Simulation summary

Formula  Space group  Theory  a-axis lattice constant [Å]  Unit-cell edge length c [Å]  Density [g cm⁻³]  ⟨d_NN⟩ [Å]  Shortest Ca–neighbor distance in the first coordination shell [Å]  Maximum distance from Ca to its first-shell neighbors [Å]  experimental value
CaMg2N2  P-3m1  PBEsol  3.526  6.040  2.980  2.208  2.587  2.587  a = 3.54, c = 6.091 Å